DFT results

crystal  symmetry  case  functional  remark  computed bandgap [eV]  experiment
HfSi3O8  C2/m  -  B3LYP  -  5.65  -
ZrRuAg2  I4/mmm, no. 139  -  DFT-PBEsol  -  0.00  -
ScGaN2  P2/m  -2.4% biaxial strain in the (100) plane  DFT-PBEsol  -  1.27  -
MgAgAl  Cmcm  on the lattice of MgCuAl  DFT (LDA)  -  0.00  -
CoPS  Pmn21  +1% uniaxial strain along [100]  MS-PBEl  -  0.68  unstrained CoPS (pyrite-type derivative, tetragonal): band gap = 0.4 eV (298 K)
SOI2  P21/m  on the lattice of SOBr2  r²SCAN+D3(BJ)-ATM  -  1.07  -
GaAl5Sb6  C222  -  DFT-r2SCAN  -  1.25  -
Al4PAs2Sb  I-4, no. 82  -  DFT-HSE06  -  1.70  -
Mg2Cd2SeTe3  Fmm2, no. 42  -  DFT-HSE06  -  2.25  -
AlBN2  R3m, no. 160  -  M11  -  9.69  -
SrAg2SiSTe3  Cm, no. 8  in the BaAg2SiSTe3 lattice  DFT-HSE06  -  1.61  -
niobium monosulfide  P-6m2, no. 187  +2% (10-10) biaxial strain, out-of-plane dimension fixed  r²SCAN+rVV10  -  0.00  -
Al3Ga2Sb2As3  Cm, no. 8  +1% (001) biaxial strain, out-of-plane dimension fixed  PBEsol+D3(BJ)  -  0.77  -
SnPbGe2Si8  P1, no. 1  under biaxial strain of +1.2% in the (010) plane  MN15  -  1.71  -
HfAu5Al4  P4/mmm, no. 123  in the HfIr5Al4 lattice  HISS  -  0.00  -
Au2BrI  P-421m  at 2 GPa  DFT (LDA)  -  0.95  -
Sc2SnSe5  P-1, no. 2  -  HSE06+D3(BJ)  doubtful: the gap is so narrow that the bands may be crossed or inverted  0.14  -
ScCuGe  P-62m  -  TASK  -  0.00  -
Mg3Mn3Se4Te2  P3m1, no. 156  -  HLE17  not the ground state  1.00  -
ceria (CeO2)  -  under biaxial strain of -3% in the (110) plane  mTASK  -  2.55  unstrained CeO2 (Fm-3m): band gap = 3.19 eV
ScTi2B6  P6/mmm  on the lattice of ScV2B6  DFT-PBEsol  -  0.00  -
Ba2Cu3AgO4  C2/m, no. 12  -  DFT-HSE06  -  2.87  -
MgInAlSe2S2  C2, no. 5  -  optB88-vdW  -  2.00  -
InAlN2  Pmc21  -  GLLB-SC  -  2.55  Al0.5In0.5N (alloy, wurtzite, P63mc): optical gap = 2.56 eV (film, sputtered on sapphire, degenerate n-type 10^20-10^21 cm-3, Burstein-Moss shifted)
Mg5NbO6  C2/m, no. 12  -  vdW-DF-cx  doubtful: a missing or small moment may come from starting with too little spin, or none  0.00  -
BaMgCu2  R3m  -  r²SCAN+D3(BJ)  -  0.00  -
hexagonal delafossite YCuO2  -  under biaxial strain of -1.6% in the (10-10) plane  DFT-HSE06  -  3.86  unstrained YCuO2 (phase not stated): optical gap = 3.5 eV
Ba2SrNSb  P4/mmm, no. 123  -  optPBE-vdW  -  0.00  -
WMn2Si  Fm-3m, no. 225  -  N12-SX  -  0.00  -
Sn2Si3Ge5  R3m, no. 160  -  r²SCANh  -  0.49  -
Na2In2TeSe3  C2, no. 5  -  DFT-HSE06  -  2.29  -
zinc-blende ZnTe  -  -  SCAN  -  1.55  band gap = 2.26 eV